Calculated properties

| crystal | symmetry | system | experimental value | theory | remark | result |
|---|---|---|---|---|---|---|
| Na₄HgP₂ | No. 166 | - | - | DFT (PBEsol) | - | calculated E_g (direct) 1.077 eV |
| B₆P₃AsSb₂ | No. 156 | - | - | DFT (PBEsol) | doubtful: the gap is so narrow that the bands may be crossed or inverted | calculated E_g (direct) 1.212 eV |
| BeTe | No. 216 | under uniaxial strain of +2.4% in the [110] direction, other dimensions fixed | unstrained BeTe (F-43m): smallest direct gap = 4.2 eV | M08-SO | - | calculated E_g (direct) 6.113 eV |
| Mg4HgSe5 | R-3m | - | - | B3PW91 | - | calculated E_g (direct) 1.872 eV; median ħω of optical transitions 6.343 eV |
| monoclinic HfO₂ | No. 14 | - | smallest direct gap = 5.61 eV (monoclinic, powder, 300 K, diffuse reflectance) | GW (G0W0 from PBE) | - | calculated E_g (direct) 5.736 eV |
| KBeP | No. 194 | - | - | HSE06 hybrid DFT | - | calculated E_g (direct) 2.017 eV |
| C₂H₆Br₂SSe | No. 14 | under 1 GPa | - | DD-r2SCANH | - | calculated E_g (direct) 4.121 eV |
| C₁₆H₄Br₄N₄ | No. 2 | - | - | rVV10 | - | calculated E_g (direct) 1.447 eV |
| BaSrZr₃O₈ | No. 8 | - | - | r2SCAN+rVV10 | - | calculated E_g (direct) 4.660 eV |
| Cd7HgS6Se2 | P3m1 | - | - | HSE06 hybrid DFT | - | calculated E_g (direct) 1.191 eV |
| Ag₂In₂STe₃ | No. 5 | under 6 GPa | - | HSEsol | - | calculated E_g (direct) 1.348 eV |
| Pb2Zn2STe3 | R3m | - | - | B1WC | - | calculated E_g (direct) 1.569 eV |
| TlF | P63/mmc | - | - | rev-vdW-DF2 | - | calculated E_g (direct) 3.037 eV |
| IrSbP | P21/c | -0.8% biaxial strain in the (001) plane | - | HSE06 hybrid DFT | - | calculated E_g (direct) 1.584 eV; total energy per atom referenced to zero strain 3.132 meV per atom; average in-plane normal stress (+ tensile, − compressive) -3.375 GPa |
| CS₂ | No. 136 | under 6 GPa | - | GW (G0W0 from r2SCAN) | - | calculated E_g (direct) 3.956 eV |
| ordered Hf₀.₁₂₅Ti₀.₈₇₅O₂ | No. 1 | -1% strain applied along the [001] axis | - | HSEsol | - | calculated E_g (direct) 3.843 eV |